Calculated properties

BiRhS [P213]
functional: DFT (r2SCAN)
formation energy: -0.50 eV atom⁻¹

cubic antiperovskite Ca3GeO
functional: DFT (r2SCAN)
average volume per atom: 20.8 Å3/atom
experimental value: volume = 21.14 Å³/atom (diffraction)

BiF5 [No. 87]
functional: r2SCAN+rVV10
lowest optical phonon frequency: 118 cm^-1
frequency of the highest optical mode at the Γ point (LO–TO splitting included): 627 cm^-1
total width Δω of the hyperbolic spectral ranges: 228 cm^-1
frequency of the softest polar mode: 118 cm^-1

Na4TlSe [Cmcm]
functional: DFT-PBE
magnetic moment: 0.00 μ_B/atom

scheelite-type ReNaO4
functional: DFT (r2SCAN)
largest principal effective mass of holes: 6.60 m_e
energy separation between the highest and second-highest valence bands at the VBM k-point: 0.00 eV
minimum energy separation to the next conduction band for states near the CBM: 0.25 eV
minimum VB1–VB2 splitting over states near the VBM: 0.00 eV
splitting between the spin-up and spin-down conduction band minima: 0.00 eV
energy separation between the VBM and the opposite-spin valence band edge: 0.00 eV

ThBC [No. 12]
functional: anisotropic Eliashberg theory in PBEsol
anisotropic Eliashberg Tc: 4.5 K

AlYSb2O8 [No. 13]
functional: hybrid DFT (HSE06)
formation energy: -2.29 eV atom⁻¹

InTeCl [No. 58]
functional: DD-r2SCANH with spin-orbit coupling
calculated bandgap energy: 2.82 eV

Ba3Ge5 [No. 63]
functional: DFT (r2SCAN)
energy width of the hyperbolic regime: 0.00 eV
chroma C*: 4
L* value: 69
CIELAB red–green component: -4
b*: -1
smallest principal value of ħω_p: 2.10 eV

NbNaBr8 [No. 2], no spin
functional: optB86b-vdW
average volume per atom: 33.2 Å3/atom

TiPdCa2O6 [No. 14]
functional: hybrid DFT (HSE06)
calculated minimum direct band gap: 1.89 eV

K2GeTe3 [No. 2]
functional: r2SCAN+rVV10
mass density: 3.96 g cm⁻³
decomposition energy (negative if stable): 22 meV per atom
cohesive energy of the solid: 2.97 eV atom⁻¹